C6H6NO5P (Fdd2): theory against experiment

### Volume
| source | value | notes |
|---|---|---|
| r2SCAN+rVV10 | 9.49 Å³/atom | calculated |
| expt. | 9.93 Å³/atom | 295 K, diffraction |